## ZrCu$_2$S$_3$ (C2/m, #12)
HSE06 hybrid DFT results
lattice parameter along the a axis: 18.43 Å
cell length b: 3.765 Å
cell length c: 6.678 Å
theoretical density: 4.529 g/cm^3
average distance from each atom to its closest neighbor: 2.303 Å
angle between the a and c axes of the conventional cell: 95.47 degrees

## Mn$_6$V$_3$Nb$_2$Ta (Cmmm, #65)
MACE-MPA-0 (machine-learned potential) results
v$_t$ (polycrystal): 2.985 km s⁻¹
Debye temperature Θ$_D$ from the average sound velocity: 423.1 K

## CoLaPoO$_6$ (P312, #149), +4.5% biaxial strain in the (0001) plane, other dimensions held
r2SCAN meta-GGA results
remark: doubtful
ε$_s$: 21

## AuPt$_4$ (R$\bar{3}$m, #166)
DFT (PBEsol) results
lowest ω$_{opt}$(Γ) (< 0 if imaginary): 36.03 cm^-1

## AlInCu$_2$Pt$_2$Ti$_2$ (P$\bar{4}$m2, #115)
r2SCAN meta-GGA results
mean atomic volume: 15 Å^3/atom

## HfAuCu4 (F-43m), at 2 GPa
PET-OMat-S (machine-learned potential) results
remark: without LO-TO splitting
maximum zone-center phonon frequency (no LO-TO splitting): 344 cm^-1

## Rh$_5$Ti (Cmmm, #65), at 15 GPa
r2SCAN meta-GGA results
lowest ω$_{opt}$(Γ) (< 0 if imaginary): 153.6 cm^-1

## LiYSSe (Cmm2, #35)
r2SCAN+SOC results
E$_f$: -2.0 eV/atom

## Ga$_4$InAgTe$_3$SSe$_4$ (Cm, #8)
r2SCAN meta-GGA results
E$_f$: -0.5 eV/atom

## MnV$_3$Ta$_2$ (R$\bar{3}$m, #166)
r2SCAN+rVV10 results
mean atomic volume: 14 Å^3/atom

## Cd6S5Se (P-3m1)
DFT (PBEsol) results
elastic modulus C$_{33}$: 125.3 GPa
elastic modulus C$_{44}$: 40.11 GPa
Poisson's ratio ν$_H$ in the Hill approximation: 0.307
v$_L$ (polycrystal): 4.548 km s⁻¹
v$_t$ (polycrystal): 2.402 km s⁻¹
Debye temperature Θ$_D$ from the average sound velocity: 294.1 K

## GaSeF (P2$_1$/m, #11)
DD-RSH-CAM results
calculated smallest valence-to-conduction band gap at the same k-point: 4.752 eV

## CrLi$_2$OCl$_5$ (Cm, #8)
PET-OMat-S (machine-learned potential) results
remark: without LO-TO splitting
maximum zone-center phonon frequency (no LO-TO splitting): 941 cm^-1

## Pd$_4$Sr$_4$SbAs$_3$ (Imm2, #44)
PET-OMAD-S (machine-learned potential) results
v$_t$ (polycrystal): 1.932 km s⁻¹
Debye temperature Θ$_D$ from the average sound velocity: 223.7 K

## D03 trimanganese silicide
AM05 results
mean atomic volume: 11 Å^3/atom
measured: volume = 11.71 Å³/atom (diffraction)

## GaCd$_2$CuSe$_4$ (I$\bar{4}$, #82)
r2SCAN meta-GGA results
E$_f$: -0.7 eV/atom